First-principles data

titanium orthosilicate (TiSiO4) (Cmmm) by PBEsol -> cell length a 6.239 Å, unit-cell parameter b 6.294 Å, lattice parameter c 2.786 Å
Pb5Se4Te (C2/m) by PBEsol -> cell length a 14.46 Å, unit-cell parameter b 4.364 Å, lattice parameter c 10.69 Å, calculated density 8.367 g/cm3, nearest-neighbor distance averaged over all atoms 3.055 Å, β angle of the conventional unit cell 119.5 °
InGa3Se2S2 (P3m1), Ge substituting for In, 1 in 4 by PBE+D3(BJ) -> cell length a 3.752 Å, lattice parameter c 15.93 Å, mean dopant-site bond length (CN = 4) 2.462 Å, ΔV/V (per-atom volumes) -0.537 %
Fe3NiB4 (Pm), point defect C_B (site 1 of 4), 6.25% C substitution by PBEsol -> cell length a 3.949 Å, unit-cell parameter b 2.926 Å, lattice parameter c 5.317 Å, mean dopant-site bond length (CN = 2) 1.724 Å, ΔV/V (per-atom volumes) -0.383 %
In2GaAlO6 (P-6m2) by LDA -> cell length a 3.259 Å, lattice parameter c 11.86 Å
LiGaVS4 (Imma) by PBEsol -> cell length a 6.714 Å, unit-cell parameter b 7.197 Å, lattice parameter c 10.41 Å, calculated density 3.377 g/cm3, nearest-neighbor distance averaged over all atoms 2.360 Å, average distance between V and its 6 nearest neighbours 2.368 Å
K2Se (I4/mmm), P substituting for Se, under +1.5% of biaxial strain in the (001) plane, 1 in 8 by PBEsol -> cell length a 5.468 Å, lattice parameter c 7.529 Å, mean dopant-site bond length (CN = 8) 3.334 Å, ΔV/V (per-atom volumes) -0.154 %
cobalt monoboride (CoB), (100) thin film, approximately 8 Å thick by PBE -> cell length a 3.061 Å, unit-cell parameter b 3.917 Å, nearest-neighbor distance averaged over all atoms 1.927 Å, geometric thickness (center to center of the outermost atoms) 6.691 Å
zinc oxide (ZnO) (F-43m) by PBEsol -> cell length a 4.559 Å, calculated density 5.704 g/cm3, nearest-neighbor distance averaged over all atoms 1.974 Å, average distance between Zn and its 4 nearest neighbours 1.974 Å; vs expt.: a = 4.463 Å (zinc blende); ZnO (zincite, P63mc): density = 5.7 g/cm³
Ga4TeSe3 (P3m1), point defect Sb_Te, 1 of 4 replaced by PBE+D3(BJ) -> cell length a 3.822 Å, mean dopant-site bond length (CN = 3) 2.659 Å, ΔV/V (per-atom volumes) -0.839 %
B2 MgAu (Pm-3m), Pd substituting for Au, 1 in 16 by r2SCAN -> cell length a 3.259 Å, mean dopant-site bond length (CN = 8) 2.802 Å, ΔV/V (per-atom volumes) -0.690 %
tantalum digermanide (TaGe2), (0001) thin film, approximately 11 Å thick by PBEsol -> cell length a 4.944 Å, unit-cell parameter b 8.562 Å, nearest-neighbor distance averaged over all atoms 2.605 Å, geometric thickness (center to center of the outermost atoms) 9.384 Å
Ti2Sn2AsSe7 (P3m1), middle pair by PBE+D3(BJ) -> cell length a 7.345 Å, lattice parameter c 11.74 Å, closest separation of the As atom pair 5.002 Å
GeSiO4 (Pc) by PBE -> cell length a 5.109 Å, unit-cell parameter b 7.164 Å, lattice parameter c 5.220 Å
FeCo3S8 (R-3), point defect Se_S (next to 3 Co and 1 S), 1 of 16 replaced by PBE -> cell length a 7.777 Å, lattice parameter c 9.542 Å, mean dopant-site bond length (CN = 4) 2.332 Å, ΔV/V (per-atom volumes) 1.303 %
ScInAl4N6 (Cm), point defect Cd_Al (site 2 of 2), 25% Cd substitution by PBE -> cell length a 5.823 Å, unit-cell parameter b 10.09 Å, lattice parameter c 5.307 Å, mean dopant-site bond length (CN = 4) 2.271 Å, ΔV/V (per-atom volumes) 8.500 %
WZ aluminum arsenide, point defect Pb_Al, 25% Pb substitution by LDA -> cell length a 4.042 Å, lattice parameter c 7.006 Å, mean dopant-site bond length (CN = 4) 2.768 Å, ΔV/V (per-atom volumes) 10.24 %
Ti (Fm-3m), Hf substituting for Ti, 1 in 27 by PBEsol -> cell length a 4.072 Å, mean dopant-site bond length (CN = 12) 2.913 Å, ΔV/V (per-atom volumes) 1.114 %
Ga3P2As (Cm), point defect Hg_Ga (site 6 of 6), 16.7% Hg substitution by PBE -> cell length a 13.32 Å, unit-cell parameter b 3.955 Å, lattice parameter c 11.36 Å, mean dopant-site bond length (CN = 4) 2.549 Å, ΔV/V (per-atom volumes) 3.347 %
Nb2AlC MAX phase (P63/mmc) by PBE -> cell length a 3.112 Å, lattice parameter c 13.93 Å; vs expt.: a = 3.1, c = 13.8 Å (MAX phase)
niobium oxide arsenate (NbAsO5) (P4/nmm) by r2SCAN -> cell length a 6.698 Å
Sn2Si4C5Ge (Cm), point defect Sb_Si (site 1 of 4), 1 of 12 replaced by r2SCAN -> cell length a 12.68 Å, unit-cell parameter b 3.411 Å, lattice parameter c 8.104 Å, mean dopant-site bond length (CN = 3) 2.182 Å, ΔV/V (per-atom volumes) 2.817 %
ZrO2 (P42/nmc) by r2SCAN -> cell length a 3.601 Å, lattice parameter c 5.228 Å, calculated density 6.035 g/cm3, nearest-neighbor distance averaged over all atoms 2.074 Å, average distance between Zr and its 4 nearest neighbours 2.074 Å; vs expt.: a = 3.599, c = 5.159 Å (powder X-ray diffraction), density = 6.1 g/cm³ (tetragonal, theoretical density)
iron (Fe), (111) thin film, approximately 10 Å thick by PBEsol (remark: doubtful) -> cell length a 2.406 Å, nearest-neighbor distance averaged over all atoms 2.395 Å, geometric thickness (center to center of the outermost atoms) 7.855 Å
linnaeite (tricobalt tetrasulfide), point defect Al_Co (4-fold site), 8.33% Al substitution by PBEsol -> cell length a 9.233 Å, mean dopant-site bond length (CN = 4) 2.258 Å, ΔV/V (per-atom volumes) 2.791 %
Cd2Zn3Se2Te3 (R3m) by PBE -> cell length a 4.371 Å, lattice parameter c 53.75 Å
LiTi2O4 (Imm2) by PBEsol -> cell length a 3.798 Å, unit-cell parameter b 4.016 Å, lattice parameter c 8.983 Å
TiRuO4, (010) thin film, thickness ≈ 13 Å, indexed as {110} in the underlying tetragonal cell by PBEsol -> cell length a 2.938 Å, unit-cell parameter b 6.473 Å, nearest-neighbor distance averaged over all atoms 1.902 Å, geometric thickness (center to center of the outermost atoms) 12.44 Å
YAlN2 (P3m1) by PBEsol -> cell length a 3.185 Å, lattice parameter c 15.42 Å
Ge3N4 (I-43d), C substituting for N, 1 in 16 by PBE -> cell length a 6.897 Å, mean dopant-site bond length (CN = 3) 1.917 Å, ΔV/V (per-atom volumes) 1.046 %
TiMoN2 (P-3m1) by PBEsol -> cell length a 2.834 Å, lattice parameter c 5.530 Å, calculated density 7.421 g/cm3, nearest-neighbor distance averaged over all atoms 2.128 Å, smallest interatomic separation 2.114 Å
ScIn2GaO6 (R3) by PBEsol -> cell length a 5.347 Å, lattice parameter c 14.17 Å